First-principles data

## HgSe in Pnma, #62
r2SCAN results
net magnetization: 0.00 μ_B/atom

## Ba6Pb10Zr5O16S10 in I4/mmm, (001) surface
r2SCAN results
surface energy γ: 0.22 J m⁻²

## MgScB4 in Immm, #71
r2SCAN results
net magnetization: 0.00 μ_B/atom

## Sn4NiDy in Cmmm, #65
r2SCAN results
remark: 4f levels left out
calculated band gap: 0.00 eV

## Ti5Sc2Ge2N10 in P-3m1, #164
r²SCAN+rVV10 results
absolute reflectance anisotropy between polarizations at 633 nm: 5 points
average interband ε2 from 800 to 2500 nm: 15.8
average 700–1350 nm optical absorption per particle volume for a small spherical nanoparticle in water: 27.1 μm² per μm³
average 400–700 nm optical absorption per particle volume for a small spherical nanoparticle in water: 12.3 μm² per μm³

## Be2CuBS4 in I-42m, #121
r²SCAN, harmonic results
r2SCAN frequency of the lowest optical mode at Γ (negative values denote imaginary frequencies): 145 cm-1
highest optical phonon frequency at the Gamma point calculated with r2SCAN without LO/TO splitting: 664 cm-1
r2SCAN frequency of the softest cell-doubling mode (imaginary shown as negative): 105 cm-1
wavenumber of the largest imaginary mode at the r²SCAN level (written as negative, 0 if absent): 0 cm-1
maximum phonon frequency (r2SCAN): 700 cm-1
r²SCAN mean phonon frequency: 376 cm-1

## Mo3Hg8O13 in P2/c, #13
HSE06 results
calculated direct gap Eg^dir: 2.29 eV
calculated Eg^SOC: 2.10 eV

## BS in P6_3/mmc, #194
optB86b-vdW results
cell volume per atom: 13.7 Å3/atom

## PtHgTe2Cl2 in P3_121, #152
HSE06 results
calculated direct gap Eg^dir: 1.05 eV

## Hf2TiNb3O9N3 in P21
HSE06, of the electrons alone, at long wavelengths results
optical refractive index: 2.500
birefringence magnitude: 0.146

## MoV2O8 in Cmm2, #35
r²SCAN+rVV10 results
crystal density: 3.82 g cm⁻³
energy relative to competing phases: 48 meV per atom
atomisation energy per atom: 5.82 eV/atom

## MgS2 in Pa-3, #205, wavelength: 193
HSE06 with independent particles results
optical absorption coefficient at 193 nm (HSE06 bands): 25.15 per μm
electronic dielectric constant ε∞ (HSE06, IPA): 5.03
Abbe number νd calculated with HSE06 bands: 21.1

## Ni4FeMn in C2/m, #12
r2SCAN results
site magnetic moment (max.): 3.46 Bohr magnetons
magnetization: 1.57 T
absolute spin polarisation at the Fermi level: 49 %
energy advantage of parallel spin alignment over the best alternative arrangement: 24 meV per magnetic atom

## LuKO2 in R-3m, #166, temperature: 300
r2SCAN results
κL along c at room temperature (r2SCAN-BTE): 4.20 W/m·K

## Zn5As2S10 in C222, #21
r²SCAN, static, by perturbation theory results
powder-averaged static SHG coefficient: 14.50 pm/V
max. static d_eff (all polarizations parallel): 19.81 pm/V

## PtCo4TiHf4CaSb6 in P3m1, #156, temperature: 300
Boltzmann equation in PET-MAD, on a structure that the potential relaxed and DFT didn't results
orientationally averaged κph at room temperature from the BTE with MLIP force constants: 5.22 W/m·K
κL along the highest-κL direction (BTE, MLIP, 300 K): 6.63 W/m·K
lattice thermal conductivity along the least conductive direction at room temperature (BTE, machine-learned potential): 2.40 W/m·K
ratio of maximum to minimum directional lattice thermal conductivity at room temperature from the Boltzmann transport equation with a machine learning interatomic potential: 2.77
MLIP-BTE average κ_lat at room temperature with no isotope scattering: 5.25 W/m·K
mean relative phonon linewidth at room temperature (BTE, machine-learning potential): 0.67 %

## Ni3B7O13I in R3c, #161
r²SCAN+U results
cell volume per atom: 9.2 Å3/atom
experiment: Ni3B7O13I (F-43c): volume 9.08 Å³/atom (diffraction)

## FeMoGe in F-43m, #216
rev-vdW-DF2 results
ΔEf: -0.20 eV/atom

## PtIrBa6 in R3, #146
r²SCAN with the coupling to phonons results
r2SCAN Sommerfeld coefficient: 17.06 mJ/(mol K²)

## RhCrMgS4(1 1 0) surface in Imma, #74
r2SCAN results
IP: 5.39 eV

## W2MgO6 in P2_1/c, #14
PBEsol results
net magnetization: 0.00 μ_B/atom

## AlAsO4 in P-1, #2
r2SCAN results
crystal density: 5.20 g cm⁻³
energy relative to competing phases: 35 meV per atom
atomisation energy per atom: 5.11 eV/atom
experiment: AlAsO4 (P3121): density 3.25 g/cm³

## V4TiLa4O15 in C2/c, #15
r2SCAN results
ΔEf: -3.27 eV/atom

## PbRbF3 in R3c, #161
r²SCAN+rVV10 results
crystal density: 5.84 g cm⁻³
energy relative to competing phases: 24 meV per atom
atomisation energy per atom: 4.03 eV/atom